1. cubic AlNb6Sb (#210), (2+2) SL: HSE06 density of states within about 0.4 eV of the Fermi energy 0.973 states/eV per atom
2. tetragonal ZnAlAu (#123), (4+4) SL: PBEsol enthalpy of formation -0.29 eV per atom
3. tetragonal WMoCa2O8 (#82), (1+1) SL: r2SCAN (remark: doubtful) conduction-band effective mass 4.20 m0
4. tetragonal Zr3Pb (#139): PBEsol V/N 22.2 Å³/atom
5. orthorhombic NiCoMn2 (#65): MEAM (force field) θD^el 403.5 K
6. Ta4Nb2Mo3W3 (R-3m), 1 + 1 superlattice: rev-vdW-DF2 density of states within about 0.4 eV of the Fermi energy 0.752 states/eV per atom
7. orthorhombic AuPdVTa5 (#25), (1+1) SL: r2SCAN mean interatomic distance between palladium and its 12 nearest neighbouring atoms 2.873 Å
8. tetragonal Pt2CrV (#123), (4+4) SL: PBEsol density of states within about 0.4 eV of the Fermi energy 1.015 states/eV per atom, spin polarization near the Fermi level 15.40 %, largest local magnetic moment (spin contribution) 0.779 Bohr magnetons
9. cubic Ir2LiSi (#225): PBEsol density of states within about 0.4 eV of the Fermi energy 0.314 states/eV per atom, Hill shear modulus 139.1 GPa, E_VRH 352.7 GPa, single-crystal elastic constant C11 466.4 GPa, single-crystal elastic constant C12 146.1 GPa, single-crystal elastic constant C44 126.6 GPa
10. monoclinic V5Nb5Ta2 (#10), (1+1) SL: PET-OMat-S (machine-learned potential) V/N 16.5 Å³/atom
11. CsCN (R3m): HSE06 V/N 26.2 Å³/atom
12. orthorhombic AgTi2Zr2 (#67), (2+2) SL: HSE06 enthalpy of formation 0.03 eV per atom
13. orthorhombic NiTlCsSe2 (#44): r2SCAN+rVV10 conduction-band effective mass 0.61 m0
14. cubic NiV3 (#223): PET-OMat-S (machine-learned potential) V/N 12.7 Å³/atom
15. Ca2LuGeN (P4/mmm): PBEsol density of states within about 0.4 eV of the Fermi energy 0.085 states/eV per atom, Hill shear modulus 65.60 GPa, E_VRH 153.6 GPa, single-crystal elastic constant C11 167.7 GPa, single-crystal elastic constant C12 14.43 GPa, single-crystal elastic constant C13 35.94 GPa
16. orthorhombic PtSnZr2 (#38), (3+3) SL: HSE06 (remark: doubtful: it includes the strain energy of another functional's geometry) enthalpy of formation -0.86 eV per atom
17. monoclinic GaAlAgS3Br (#6), (2+2) SL: AM05 conduction-band effective mass 0.26 m0
18. tetragonal Mo3Ta (#123): PBEsol theoretical Eg 0.00 eV
19. monoclinic Sn4Pb2S4TeSe (#8), (2+2) SL: r2SCAN crystal density 5.689 g/cm³, average nearest-neighbor distance ⟨dNN⟩ 2.733 Å, a 6.331 Å, lattice parameter b 18.18 Å, length of lattice vector c 12.42 Å, β (conventional cell) 90.10 deg
20. tetragonal FeNb2 (#139): MS-B86bl density of states within about 0.4 eV of the Fermi energy 0.839 states/eV per atom, spin polarization near the Fermi level 28.09 %, largest local magnetic moment (spin contribution) 1.633 Bohr magnetons
21. orthorhombic UCaSi4 (#51), (2+2) SL: r2SCAN (remark: not the ground state; doubtful: it relaxed to a cell whose proportions differ from the given one's by over 8%) magnetic moment per atom 0.44 μ_B/atom
22. huebnerite WMnO4: PBEsol (remark: not the ground state) mh* (harmonic average over directions) 0.866 m0, largest local magnetic moment (spin contribution) 4.096 Bohr magnetons [observed: ordered moment = 4.6 μB (for Mn, at a low temperature, by neutron powder diffraction, on a polycrystal)]
23. monoclinic AgLi3H4Se2S2 (#3), (2+2) SL: optB88-vdW conduction-band effective mass 0.39 m0
24. A15 V3Sn (Pm-3n): HLE17 theoretical Eg 0.00 eV [observed: band gap = 0 eV (a metal, no gap)]